First-principles data

r2SCAN meta-GGA run on Cs2CuAlCl5F (P-1) finished: bulk modulus = 8 GPa
r2SCAN meta-GGA run on tetragonal ordered Hf0.5Ti0.5O2 (I41md) finished: bulk modulus = 228 GPa [measured: Hf0.5Ti0.5O2 (columbite-type (alpha-PbO2), disordered cations, Pbcn): bulk modulus = 147 GPa (ceramic, 300 K, high-pressure x-ray diffraction)]
r2SCAN+rVV10 run on trigonal ordered Mg0.25Cd0.75Te0.25S0.75 (P3m1) finished: bulk modulus = 55 GPa
r2SCAN meta-GGA run on orthorhombic Ti2CrSi6 (C222) finished: bulk modulus = 155 GPa
r2SCAN meta-GGA run on tetragonal Hf8Cu5Pb2 (I4/mmm) finished: bulk modulus = 112 GPa
r2SCAN meta-GGA run on trigonal SnV2CS2 (P-3m1) finished: bulk modulus = 110 GPa
r2SCAN+U run on Sr2PbO4-type Mn2GeO4 finished: bulk modulus = 183 GPa [measured: Mn2GeO4 (olivine, Pnma): bulk modulus = 123 GPa (powder, 300 K, high-pressure synchrotron x-ray diffraction)]
r2SCAN meta-GGA run on orthorhombic TiFeGe (Pnma) finished: bulk modulus = 142 GPa
r2SCAN meta-GGA run on hexagonal Ti2Re3Al (P63/mmc) finished: bulk modulus = 232 GPa
r2SCAN meta-GGA run on monoclinic CaIrO4 (P21) finished: bulk modulus = 117 GPa
r2SCAN+rVV10 run on triclinic ScSiTe3 (P-1) finished: bulk modulus = 22 GPa
r2SCAN meta-GGA run on LaOI (R-3m) finished: bulk modulus = 22 GPa
r2SCAN meta-GGA run on La2CdAsP3 (P21) finished: bulk modulus = 68 GPa
r2SCAN meta-GGA run on orthorhombic Ba3LaY8O16 (Pmn21) finished: bulk modulus = 126 GPa
r2SCAN meta-GGA run on monoclinic NbNi2Pd (P21/m) finished: bulk modulus = 223 GPa
r2SCAN+D4 run on Lu2Te3 (C2/m) finished: bulk modulus = 26 GPa